Formula & Space group & Case & Method & Remark & Result & measured \\
\hline
CsCl-type PdMg & - & - & GGA-PBE & - & density of states N(E) averaged over approximately E$_{F}$ ± 0.2 eV 0.430 states/eV per atom; average electron speed at the Fermi level 6.462 10⁵ m/s & - \\
TiVO$_{4}$ (titanium vanadium oxide) & #119 & at 4 gigapascals & GGA-PBEsol & - & volume change -2.463 % & - \\
In$_{2}$GaAl$_{2}$Sb$_{5}$ (indium gallium aluminum antimonide) & #160 & uniaxial [1$\bar{1}$00] strain of -0.5% & GGA-PBE & - & volume per atom 32.6 A^3/atom & - \\
ordered In$_{0.75}$Al$_{0.25}$N & #6 & - & r²SCAN & - & shortest center-to-vertex distance in the In coordination polyhedron 2.117 Å; distance from indium to the furthest atom in its first coordination sphere 2.226 Å & - \\
manganese difluoride (MnF$_{2}$) & - & isolated sheet & HSE06 & - & electron affinity 2.92 eV & - \\
Cs2InSbBrCl5 & I4mm & - & HSE06@PBE & - & calculated E$_{g}$^dir 1.397 eV & - \\
NaCuH$_{2}$O$_{2}$ & #115 & - & MACE-MPA-0 (machine-learned potential) & - & volume per atom 10.7 A^3/atom & - \\
Zr$_{2}$Ta$_{2}$Si$_{3}$Ge & #6 & - & r2SCAN+SOC & - & calculated E$_{gap}$ 0.00 eV & - \\
Sn4S2SeTe & Pm & - & SevenNet-l3i5 (machine-learned potential) & doubtful: it includes the strain energy of another functional's geometry & E$_{form}$ -0.37 eV atom⁻¹ & - \\
zinc-blende gallium(III) arsenide & - & - & GW (G₀W₀@PBE) & - & calculated E$_{g}$^dir 0.986 eV & band gap = 1.43 eV (bulk) \\
alpha-silicon nitride & #159 & - & r²SCAN & doubtful: it includes the strain energy of another functional's geometry & E$_{form}$ -1.32 eV atom⁻¹ & formation enthalpy = -850.9 kJ/mol (α) \\
ordered In$_{0.5}$Ga$_{0.5}$N & #26 & - & HSE06@PBE & - & calculated E$_{g}$^dir 1.570 eV & In0.5Ga0.5N (alloy, wurtzite, P63mc): band gap = 1.75 eV (film, 295 K, optical absorption) \\
SnWO$_{5}$ (tin tungsten oxide) & #31 & at 6 gigapascals & GGA-PBE & - & calculated E$_{gap}$ 0.89 eV & - \\
Ni9Al2Ge & P4/mmm & - & SevenNet-l3i5 (machine-learned potential) & - & volume per atom 11.3 A^3/atom & - \\
B1 barium monoxide & - & - & r²SCAN & - & isotropic shear modulus μ (Hill approximation) 39.68 GPa; Young's modulus (Voigt–Reuss–Hill average) 101.2 GPa; C$_{11}$ 137.1 GPa; C$_{12}$ 43.89 GPa; C$_{44}$ 35.63 GPa & shear modulus = 35.4 GPa, C11 = 125.7 GPa (single crystal, 293 K, ultrasonic), C12 = 48.1 GPa (single crystal, 293 K, ultrasonic), C44 = 33.7 GPa (experimental value quoted from Madelung's handbook) \\
Al6NAs5 & P3m1 & - & LDA & - & E$_{form}$ -0.45 eV atom⁻¹ & - \\
Co$_{3}$NiSi$_{8}$ (cobalt nickel silicide) & #47 & uniaxial [001] strain of +2% & GGA-PBE & - & density of states N(E) averaged over approximately E$_{F}$ ± 0.4 eV 0.277 states/eV per atom; energy relative to the unstrained structure 2.974 meV/atom; longitudinal stress in uniaxial tension (+) or compression (−) 3.514 GPa & - \\
dolomite CaMgC$_{2}$O$_{6}$ & #148 & biaxially strained by -3.6% in the (0001) plane & GGA-PBEsol & - & lattice parameter a 4.645 Å; c 16.54 Å; mass density 2.973 g cm⁻³; avg. NN distance r$_{NN}$ 1.468 Å; shortest center-to-vertex distance in the Ca coordination polyhedron 2.326 Å; distance from calcium to the furthest atom in its first coordination sphere 2.326 Å & unstrained CaMgC2O6 (dolomite, R-3): a = 4.84, c = 15.96 Å, density = 2.87 g/cm³ (specific gravity) \\
Hf3SnO8 & P4/mmm & - & MACE-MPA-0 (machine-learned potential) & - & volume per atom 11.0 A^3/atom & - \\
sodium sulphide (Na$_{2}$S) & #62 & - & GGA-PBEsol & - & volume per atom 21.0 A^3/atom & Na2S (Fm-3m): volume = 23.39 Å³/atom (diffraction) \\
Sr-Ag-Ga compound SrAg$_{2}$Ga & #166 & - & PBE+D3(BJ) & - & volume per atom 23.6 A^3/atom & - \\
Mg2Zn3Se5 & R3m & - & MACE-MPA-0 (machine-learned potential) & without LO-TO splitting & maximum zone-center phonon frequency (no LO-TO splitting) 315 1/cm & - \\
magnesium fluoride (MgF$_{2}$) & #136 & in the unit cell of MnF$_{2}$ & PET-OMat-S (machine-learned potential) & - & compression modulus 30 GPa & unstrained MgF2 (TiO2 type, P42/mnm): bulk modulus = 101 GPa \\
TiTaO$_{4}$ (titanium tantalum oxide) & #65 & - & GGA-PBEsol & - & density of states N(E) averaged over approximately E$_{F}$ ± 0.2 eV 0.538 states/eV per atom; near-E$_{F}$ spin polarization 37.80 %; maximum atom-resolved spin moment 0.394 Bohr magnetons & - \\